Simulation summary

[DFT (PBE)] orthorhombic PdNiSi2 [Pmn2_1], +0.5% biaxial strain in the (100) plane: calculated band gap = 0.00 eV
[HSE06@PBE] orthorhombic ordered Ge0.375Si0.625 [Amm2], -2.4% uniaxial strain along [010], other dimensions held: calculated band gap = 0.78 eV
[r2SCAN meta-GGA] AgCu2Al3 [P2/m], +1.5% shear strain between [100] and [010]: calculated band gap = 0.00 eV
[LDA (VWN)] HfMo5N6 [P-6m2]: calculated band gap = 0.00 eV
[MS2] trigonal ordered Sn0.25Si0.75 [P3m1], +1.6% uniaxial strain along [11-20] (remark: doubtful: so small a gap may close between the k-points): calculated band gap = 0.10 eV
[mBJ] orthorhombic ordered Hf0.25Zr0.5Ti0.25O2 [Cmmm], -2% biaxial strain in the (001) plane: calculated band gap = 3.54 eV
[DFT (PBE)] In6P5As [Cm]: calculated band gap = 0.26 eV
[DFT (PBE)] Zr3Ag [Pm-3m], -0.5% biaxial strain in the (001) plane: calculated band gap = 0.00 eV
[DFT-LDA] SnGeS2 [P21/m]: calculated band gap = 0.72 eV
[GW (G0W0@PBE)] NaCl-type caesium iodide, -3% biaxial strain in the (001) plane: calculated band gap = 6.01 eV; vs experiment: unstrained CsI (Pm-3m): band gap 6.2 eV
[DFT (PBEsol)] alpha-cristobalite silicon dioxide, +1% uniaxial strain along [110]: calculated band gap = 5.52 eV; vs experiment: unstrained SiO2 (quartz, P3121): band gap 9.0 eV (approximate)
[HSE06@PBE] Na3NbO8 [I-42m], +2% biaxial strain in the (001) plane: calculated band gap = 5.07 eV
[DFT-LDA] rhombohedral TaNbCN [R-3m], R-3m order with 12% unlike pairs: calculated band gap = 0.00 eV
[r2SCAN+SOC] trigonal germanium carbide (GeC) [P3m1]: calculated band gap = 2.14 eV
[HSE03] ZnGa2PbO6 [P-6m2]: calculated band gap = 0.00 eV
[DFT (PBEsol)] BiPd [Cmc21]: calculated band gap = 0.00 eV; vs experiment: band gap 0 eV (orthorhombic, a metal, no gap)
[DFT (PBE)] cubic ordered Ba0.5Sr0.5TiO3 [Fm-3m]: calculated band gap = 1.78 eV; vs experiment: Ba0.5Sr0.5TiO3 (alloy, Pm-3m): band gap 3.46 eV (film, optical absorption edge)
[GW (G0W0@PBE)] hexagonal lanthanum(III) oxide [P-3m1], -2% biaxial strain in the (0001) plane: calculated band gap = 5.31 eV; vs experiment: unstrained La2O3 (P-3m1): band gap 6.0 eV (approximate)
[DFT (PBE)] TeMoO6 [P4/mmm], at 6 GPa: calculated band gap = 0.00 eV
[HSE06@PBE] hexagonal cadmium(II) sulfide (CdS) [P6_3mc]: calculated band gap = 2.06 eV; vs experiment: CdS (β, zincblende, F-43m): band gap 2.5 eV
[HSE06 hybrid DFT] rhombohedral ordered AlP0.75As0.25 [R3m], -3% uniaxial strain along [1-100]: calculated band gap = 1.66 eV
[HSE06 hybrid DFT] TlRbH2 [P4/mmm]: calculated band gap = 0.55 eV
[revTPSS] half-Heusler YPdSb: calculated band gap = 0.15 eV
[r2SCAN meta-GGA] HgGaSSe, ultrathin sheet, +1% biaxial strain in its plane: calculated band gap = 0.00 eV